Simulation summary

Within HISS, Zr3Sc3Ru2Rh4 (space group I4/mmm) is found to have an average DOS within approximately ±0.4 eV of the Fermi level of 0.303 states/eV per atom.

Ra2TlTaO6 (space group Fm-3m) was studied in PET-MAD-S 1.6 (machine-learned potential) (remark: without LO-TO splitting), where its maximum zone-center phonon frequency (no LO-TO splitting) equals 743 cm-1.

Mg₄PtZnGe₂ (space group P6̄m2, No. 187) was studied in optB86b-vdW, where its average DOS within approximately ±0.2 eV of the Fermi level equals 0.397 states/eV per atom.

cubic InN (-1.2% strain applied along the [111] axis) was studied in MS0, where its theoretical band gap equals 0.00 eV. When unstrained InN (zincblende, F-43m) is measured, the band gap is 0.61 eV (direct).

MgCd₄Se₅ (space group R3m, No. 160) was studied in DFT-r2SCAN, where its reciprocal of the direction-averaged inverse hole effective mass equals 0.315 mₑ.

Cr3Al (space group Fm-3m) was studied in DFT-PBEsol (remark: doubtful), where its lowest optical-branch frequency at the BZ center (negative for an imaginary mode) equals 201.1 cm-1.

Sc₂InAlN₄ (space group Pm, No. 6) was studied in DSH, where its theoretical smallest valence-to-conduction band gap at the same k-point equals 3.564 eV.

Within HSEsol, Zr₈Se₃S (space group Imm2, No. 44) is found to have a theoretical band gap of 0.00 eV.

Ni₂AgAl₃ (space group P4/mmm, No. 123) was studied in DFT-PBEsol, where its ρ0 × λ (∥ c) equals 9.326 10⁻¹⁶ Ω m².

Within SG4, Zr3Ga (space group Pm-3n) is found to have an average DOS within approximately ±0.2 eV of the Fermi level of 1.147 states/eV per atom.

RhPd₅ (space group P4/mmm, No. 123) (under biaxial strain of -2% in the (100) plane) was studied in DFT-HSE06, where its volume per atom equals 14.5 Å³ per atom.

Ag₂HgSnSTe₃ (space group Cm, No. 8) was studied in DFT-r2SCAN (remark: doubtful: the gap is so narrow that the bands may be crossed or inverted), where its theoretical smallest valence-to-conduction band gap at the same k-point equals 0.179 eV.

MgTe (space group P3̄m1, No. 164) was studied in r²SCAN+D3(BJ), where its lowest optical-branch frequency at the BZ center (negative for an imaginary mode) equals 61.75 cm-1, its mean κ_lat (T = 300 K) equals 5.848 W/mK, its in-plane (⊥ c) lattice thermal conductivity at room temperature equals 8.142 W/mK, its lattice thermal conductivity parallel to c (300 K) equals 1.261 W/mK and its Tr(κL)/3 at room temperature with zero isotopic mass variance equals 5.975 W/mK.

Within DFT-r2SCAN, SbRh₃ (space group Pm3̄m, No. 221) (under biaxial strain of -1.2% in the (001) plane) is found to have an average DOS within approximately ±0.2 eV of the Fermi level of 0.470 states/eV per atom, a mean Fermi velocity ⟨vF⟩ of 3.736 10⁵ m/s, an E_strain of 5.025 meV per atom and a mean in-plane stress σ∥ (positive = tensile) of -4.526 GPa.

Pb₄SnS₄Se (space group R3m, No. 160) was studied in DFT-PBEsol, where its lowest optical-branch frequency at the BZ center (negative for an imaginary mode) equals 33.86 cm-1.

Within PET-OMat-S (machine-learned potential), Mg₂STe (space group P3m1, No. 156) is found to have a heat of formation of -1.09 eV atom⁻¹.

MgSnP₂O₈ (space group C2/m, No. 12) (under biaxial strain of -0.5% in the (100) plane) was studied in DFT-PBEsol, where its E_strain equals 0.381 meV per atom and its mean in-plane stress σ∥ (positive = tensile) equals -1.072 GPa.

Within DFT (LDA), Ti₂ZrVGe₂ (space group P4̄m2, No. 115) (remark: doubtful: it includes the strain energy of another functional's geometry) is found to have an excess enthalpy over a mechanical mixture of P4/nmm TiVGe and P4/nmm TiZrGe of 33.48 meV per atom.

VWRhPt (space group Pmmm, No. 47) (shear strain of +1.5% between the [100] and [001] directions) was studied in PBEsol+SOC, where its average DOS within approximately ±0.2 eV of the Fermi level equals 0.571 states/eV per atom and its mean Fermi velocity ⟨vF⟩ equals 5.465 10⁵ m/s.

Within DFT-PBEsol, Mg₃Zn₂O₅ (space group C2/m, No. 12) (under biaxial strain of +0.75% in the (010) plane) is found to have an E_strain of 1.159 meV per atom and a mean in-plane stress σ∥ (positive = tensile) of 2.583 GPa.

Within DFT-PBEsol, FePtAl₂ (space group P4/mmm, No. 123) (remark: without LO-TO splitting) is found to have a maximum zone-center phonon frequency (no LO-TO splitting) of 451 cm-1.

YCu2Zn3 (space group P6/mmm) was studied in SevenNet-l3i5 (machine-learned potential), where its compression modulus equals 91 GPa.

Within DFT-r2SCAN, HgO (space group P6₃mc, No. 186) (remark: without LO-TO splitting) is found to have a maximum zone-center phonon frequency (no LO-TO splitting) of 281 cm-1.

ZrWGeSi₃ (space group P4mm, No. 99) (with the lattice vectors of TaWGeSi₃) was studied in DFT-PBEsol, where its average DOS within approximately ±0.2 eV of the Fermi level equals 0.309 states/eV per atom, its Drude ħω_p (rms average over x, y and z) equals 4.618 eV, its ωp (basal plane) equals 4.967 eV, its ħω_p,c equals 3.826 eV, its direction-averaged resistivity scaling figure of merit (ρ0λ) equals 15.16 10⁻¹⁶ Ω m² and its resistivity–mean free path product in the basal plane equals 13.43 10⁻¹⁶ Ω m².

Within DFT-HSE06, 2H-InAs (-0.8% strain applied along the [0001] axis) is found to have a theoretical smallest valence-to-conduction band gap at the same k-point of 0.494 eV. In the lab, InAs (wurtzite, P63mc) shows a band gap of 0.48 eV (nanostructure, 10 K, polarized photocurrent spectroscopy).

LaCuHfS₄ (space group Imma, No. 74) was studied in DFT-r2SCAN, where its crystal density equals 5.132 g cm⁻³, its avg. NN distance rNN equals 2.486 Å, its lattice parameter a equals 7.506 Å, its unit cell dimension b equals 7.970 Å, its unit-cell parameter c equals 11.02 Å and its avg. NN distance at the La site (6 neighbors) equals 2.835 Å.

half-Heusler ZrRhBi was studied in TASK, where its conduction-band effective mass equals 1.47 mₑ.

Within rSCAN, CaGaIn₅ (space group P4/mmm, No. 123) is found to have an average DOS within approximately ±0.2 eV of the Fermi level of 0.374 states/eV per atom.

Within PET-MAD-S 1.6 (machine-learned potential), Nb4InC2P (space group P-6m2) is found to have a Voigt–Reuss–Hill shear modulus of 94.52 GPa, a polycrystalline Young's modulus (Hill) of 235.3 GPa, a c11 of 266.0 GPa, a c12 of 88.55 GPa, a c13 of 97.85 GPa and a c33 of 282.5 GPa.

Within MACE-MPA-0+D3(BJ) (machine-learned potential), Ca2LaTaO6 (space group P21/c) is found to have a heat of formation of -3.37 eV atom⁻¹.

Within DFT-r2SCAN, BaAl2TiO6 (space group R-3) is found to have a lowest optical-branch frequency at the BZ center (negative for an imaginary mode) of 67.26 cm-1, a mean κ_lat (T = 300 K) of 6.651 W/mK, an in-plane (⊥ c) lattice thermal conductivity at room temperature of 7.768 W/mK, a lattice thermal conductivity parallel to c (300 K) of 4.415 W/mK and a Tr(κL)/3 at room temperature with zero isotopic mass variance of 6.679 W/mK.

Within vdW-DF-cx, CuCNSe (space group R3m) is found to have a compression modulus of 43 GPa.